First-principles data

formula & symmetry & case & measured & theory & remark & result \\
\hline
tetragonal Na$_{2}$CaNI & P4/mmm & - & - & PBE & doubtful & c$_{44}$ 26.69 GPa; Poisson's ratio (Voigt–Reuss–Hill average) 0.203; polycrystalline P-wave velocity 4.433 km/s; transverse acoustic velocity v$_{T}$ in polycrystalline form 2.706 km/s; Debye characteristic temperature from elastic data 311.4 K \\
rhombohedral NiBi$_{2}$SiO$_{6}$ & R3 & - & - & MACE-MPA-0 (machine-learned potential) & - & c$_{44}$ 60.08 GPa; Poisson's ratio (Voigt–Reuss–Hill average) 0.281; polycrystalline P-wave velocity 4.877 km/s; transverse acoustic velocity v$_{T}$ in polycrystalline form 2.693 km/s; Debye characteristic temperature from elastic data 394.6 K \\
L12 ScGa$_{3}$ & Pm-3m & - & - & r2SCAN+rVV10 & - & c$_{44}$ 42.02 GPa; Poisson's ratio (Voigt–Reuss–Hill average) 0.274; polycrystalline P-wave velocity 4.827 km/s; transverse acoustic velocity v$_{T}$ in polycrystalline form 2.692 km/s; Debye characteristic temperature from elastic data 349.1 K \\
face-centered cubic Sc & - & - & Sc (P63/mmc): longitudinal speed of sound 5.57 km/s, transverse speed of sound 3.07 km/s (polycrystal, transducer transit time), Debye temperature 359 K; Sc (hcp, α, P63/mmc): Poisson's ratio 0.279 (298 K) & WC & - & c$_{44}$ 34.67 GPa; Poisson's ratio (Voigt–Reuss–Hill average) 0.304; polycrystalline P-wave velocity 5.237 km/s; transverse acoustic velocity v$_{T}$ in polycrystalline form 2.781 km/s; Debye characteristic temperature from elastic data 322.7 K \\
Ba2TaSnO6 & P4/mmm & - & - & MACE-MPA-0 (machine-learned potential) & - & c$_{44}$ 66.92 GPa; Poisson's ratio (Voigt–Reuss–Hill average) 0.210; polycrystalline P-wave velocity 5.131 km/s; transverse acoustic velocity v$_{T}$ in polycrystalline form 3.109 km/s; Debye characteristic temperature from elastic data 414.4 K \\
tetragonal ordered HgS$_{0.8}$Se$_{0.2}$ & I-4m2 & - & - & Stillinger-Weber (force field) & - & c$_{44}$ 27.79 GPa; Poisson's ratio (Voigt–Reuss–Hill average) 0.341; polycrystalline P-wave velocity 3.490 km/s; transverse acoustic velocity v$_{T}$ in polycrystalline form 1.713 km/s; Debye characteristic temperature from elastic data 194.0 K \\
rhombohedral Bi$_{2}$Te$_{3}$ & R-3m & - & C44 25 GPa (Brillouin scattering near the c axis) & MACE-MPA-0+D3(BJ) (machine-learned potential) & - & c$_{44}$ 25.58 GPa; Poisson's ratio (Voigt–Reuss–Hill average) 0.302 \\
trigonal PtAg$_{5}$ & P-3m1 & - & - & MACE-MPA-0 (machine-learned potential) & - & c$_{44}$ 23.98 GPa; Poisson's ratio (Voigt–Reuss–Hill average) 0.354; polycrystalline P-wave velocity 3.569 km/s; transverse acoustic velocity v$_{T}$ in polycrystalline form 1.698 km/s; Debye characteristic temperature from elastic data 219.7 K \\
hexagonal NaTlIn$_{2}$C$_{2}$ & P-6m2 & - & - & PET-MAD-S 1.6 (machine-learned potential) & - & c$_{44}$ 11.33 GPa \\
bcc Nb & - & - & C44 28.7 GPa (single crystal, 300 K), Poisson's ratio 0.4 (bcc, polycrystal, from sound speeds, textured <110> along BD), longitudinal speed of sound 4.92 km/s (polycrystal, 293 K), transverse speed of sound 2.039 km/s (bcc, polycrystal, textured, <110> along BD), Debye temperature 277 K (calorimetric, low-temperature specific heat) & PBEsol & - & c$_{44}$ 18.27 GPa; Poisson's ratio (Voigt–Reuss–Hill average) 0.422; polycrystalline P-wave velocity 5.044 km/s; transverse acoustic velocity v$_{T}$ in polycrystalline form 1.855 km/s; Debye characteristic temperature from elastic data 241.8 K \\
trigonal CoPtAl & P3m1 & - & - & PET-OMat-S (machine-learned potential) & - & c$_{44}$ 65.83 GPa; Poisson's ratio (Voigt–Reuss–Hill average) 0.313; polycrystalline P-wave velocity 4.733 km/s; transverse acoustic velocity v$_{T}$ in polycrystalline form 2.471 km/s; Debye characteristic temperature from elastic data 345.0 K \\
rhombohedral ordered Sc$_{0.8}$Al$_{0.2}$N & R-3m & - & - & MACE-MPA-0 (machine-learned potential) & - & c$_{44}$ 141.2 GPa; Poisson's ratio (Voigt–Reuss–Hill average) 0.209; polycrystalline P-wave velocity 9.855 km/s; transverse acoustic velocity v$_{T}$ in polycrystalline form 5.977 km/s; Debye characteristic temperature from elastic data 887.0 K \\
rhombohedral GeSi$_{5}$C$_{5}$Sn & R3 & - & - & PET-OMAD-S (machine-learned potential) & - & c$_{44}$ 100.6 GPa; Poisson's ratio (Voigt–Reuss–Hill average) 0.221; H$_{V}$ (empirical estimate) 17.29 GPa; polycrystalline P-wave velocity 8.619 km/s; transverse acoustic velocity v$_{T}$ in polycrystalline form 5.159 km/s; Debye characteristic temperature from elastic data 730.3 K \\
trigonal ordered GaP$_{0.5}$As$_{0.5}$ & P3m1 & cell parameters taken from In$_{2}$PAs & - & PET-OMAD-S (machine-learned potential) & - & c$_{44}$ 28.14 GPa; Poisson's ratio (Voigt–Reuss–Hill average) 0.049; polycrystalline P-wave velocity 4.089 km/s; transverse acoustic velocity v$_{T}$ in polycrystalline form 2.816 km/s; Debye characteristic temperature from elastic data 304.9 K \\
Ga4AlSbAs4 & R3m & - & - & SevenNet-0 (machine-learned potential) & - & c$_{44}$ 18.50 GPa; Poisson's ratio (Voigt–Reuss–Hill average) 0.314; H$_{V}$ (empirical estimate) 3.402 GPa; polycrystalline P-wave velocity 4.137 km/s; transverse acoustic velocity v$_{T}$ in polycrystalline form 2.152 km/s; Debye characteristic temperature from elastic data 245.8 K \\
hexagonal Cr$_{4}$GaSiC$_{2}$ & P-6m2 & - & - & PET-OMat-S (machine-learned potential) & - & c$_{44}$ 123.2 GPa; Poisson's ratio (Voigt–Reuss–Hill average) 0.256; polycrystalline P-wave velocity 7.193 km/s; transverse acoustic velocity v$_{T}$ in polycrystalline form 4.121 km/s; Debye characteristic temperature from elastic data 615.1 K \\
tetragonal TaTe$_{4}$ & P4/mcc & - & - & PET-OMat-S (machine-learned potential) & - & c$_{44}$ 8.71 GPa \\
fcc Cu & - & - & C44 75.4 GPa (single crystal, 298 K, adiabatic) & PBE & - & c$_{44}$ 78.80 GPa \\
lonsdaleite (C) & P6$_{3}$/mmc & - & C (diamond, Fd-3m): Poisson's ratio 0.07 (CVD), Vickers hardness 10000 kgf/mm² (natural), longitudinal speed of sound 18500 m/s, transverse speed of sound 12300 m/s, Debye temperature 1850 K (300 K, calorimetric) & MACE-MPA-0 (machine-learned potential) & - & c$_{44}$ 341.1 GPa; Poisson's ratio (Voigt–Reuss–Hill average) 0.115; H$_{V}$ (empirical estimate) 64.53 GPa; polycrystalline P-wave velocity 16.88 km/s; transverse acoustic velocity v$_{T}$ in polycrystalline form 11.13 km/s; Debye characteristic temperature from elastic data 2021 K \\
fcc Ag & - & - & C44 46.1 GPa, Poisson's ratio 0.367 (fcc), longitudinal speed of sound 3704 m/s (293 K), transverse speed of sound 1.61 km/s (polycrystal, 295 K), Debye temperature 216 K (from elastic constants, from measured elastic constants) & PBEsol & - & c$_{44}$ 53.49 GPa; Poisson's ratio (Voigt–Reuss–Hill average) 0.366; polycrystalline P-wave velocity 3.923 km/s; transverse acoustic velocity v$_{T}$ in polycrystalline form 1.803 km/s; Debye characteristic temperature from elastic data 237.0 K \\
trigonal Te & - & - & C44 31.8 GPa (single crystal), Poisson's ratio 0.33 (hexagonal), longitudinal speed of sound 2610 m/s (hexagonal, 293 K), transverse speed of sound 1.41 km/s (polycrystal, 98% dense, ultrasonic pulse-echo), Debye temperature 152 K (calorimetric) & LDA & doubtful & c$_{44}$ 55.17 GPa; Poisson's ratio (Voigt–Reuss–Hill average) 0.246; polycrystalline P-wave velocity 3.494 km/s; transverse acoustic velocity v$_{T}$ in polycrystalline form 2.029 km/s; Debye characteristic temperature from elastic data 211.6 K \\
rhombohedral B$_{13}$Si$_{2}$ & R-3m & - & - & PET-OMAD-S (machine-learned potential) & - & c$_{44}$ 75.19 GPa; Poisson's ratio (Voigt–Reuss–Hill average) 0.234; polycrystalline P-wave velocity 10.40 km/s; transverse acoustic velocity v$_{T}$ in polycrystalline form 6.128 km/s; Debye characteristic temperature from elastic data 972.0 K \\
tetragonal ordered Ge$_{2.5}$Sn$_{0.5}$N$_{4}$ & I-4 & - & - & PET-OMat-S (machine-learned potential) & - & c$_{44}$ 116.2 GPa \\
tetragonal NaIn$_{2}$ & I4/mmm & - & - & MACE-MPA-0 (machine-learned potential) & - & c$_{44}$ 10.90 GPa; Poisson's ratio (Voigt–Reuss–Hill average) 0.326; polycrystalline P-wave velocity 2.598 km/s; transverse acoustic velocity v$_{T}$ in polycrystalline form 1.321 km/s; Debye characteristic temperature from elastic data 147.0 K \\
trigonal ZrMo$_{3}$C$_{2}$N$_{2}$ & P-3m1 & - & - & PET-OMAD-S (machine-learned potential) & - & c$_{44}$ 184.6 GPa; Poisson's ratio (Voigt–Reuss–Hill average) 0.270; polycrystalline P-wave velocity 7.808 km/s; transverse acoustic velocity v$_{T}$ in polycrystalline form 4.381 km/s; Debye characteristic temperature from elastic data 659.3 K \\
tetragonal MnPt$_{4}$ & I4/mmm & - & - & PET-OMat-S (machine-learned potential) & - & c$_{44}$ 79.98 GPa; Poisson's ratio (Voigt–Reuss–Hill average) 0.327; polycrystalline P-wave velocity 3.692 km/s; transverse acoustic velocity v$_{T}$ in polycrystalline form 1.873 km/s; Debye characteristic temperature from elastic data 252.4 K \\
rhombohedral InScB$_{2}$S$_{6}$ & R-3 & - & - & PET-OMat-S+D3(BJ) (machine-learned potential) & - & c$_{44}$ 30.78 GPa; Poisson's ratio (Voigt–Reuss–Hill average) 0.312; polycrystalline P-wave velocity 6.033 km/s; transverse acoustic velocity v$_{T}$ in polycrystalline form 3.154 km/s; Debye characteristic temperature from elastic data 393.7 K \\
trigonal FeCo$_{2}$Si$_{6}$ & P-3m1 & - & - & SevenNet-l3i5 (machine-learned potential) & - & c$_{44}$ 21.35 GPa; Poisson's ratio (Voigt–Reuss–Hill average) 0.439; polycrystalline P-wave velocity 6.605 km/s; transverse acoustic velocity v$_{T}$ in polycrystalline form 2.182 km/s; Debye characteristic temperature from elastic data 315.2 K \\
trigonal AuScSe$_{2}$ & P3m1 & - & - & SevenNet-0 (machine-learned potential) & doubtful: it relaxed to a cell whose proportions differ from the given one's by over 8% & c$_{44}$ 1.71 GPa; Poisson's ratio (Voigt–Reuss–Hill average) 0.361 \\
rhombohedral Bi$_{2}$S$_{3}$ & R-3m & - & - & MACE-MPA-0+D3(BJ) (machine-learned potential) & - & c$_{44}$ 16.31 GPa; Poisson's ratio (Voigt–Reuss–Hill average) 0.256 \\
rocksalt HfN & Fm-3m & - & C44 150 GPa (rock salt), Poisson's ratio 0.25 (cubic), Debye temperature 421 K (calorimetric) & AM05 & - & c$_{44}$ 127.0 GPa; Poisson's ratio (Voigt–Reuss–Hill average) 0.253; polycrystalline P-wave velocity 6.088 km/s; transverse acoustic velocity v$_{T}$ in polycrystalline form 3.503 km/s; Debye characteristic temperature from elastic data 516.5 K \\
hexagonal Hf$_{3}$Si$_{3}$N$_{8}$ & P-6 & - & - & PET-OMat-S (machine-learned potential) & - & c$_{44}$ 37.20 GPa; Poisson's ratio (Voigt–Reuss–Hill average) 0.370; polycrystalline P-wave velocity 5.764 km/s; transverse acoustic velocity v$_{T}$ in polycrystalline form 2.618 km/s; Debye characteristic temperature from elastic data 367.5 K \\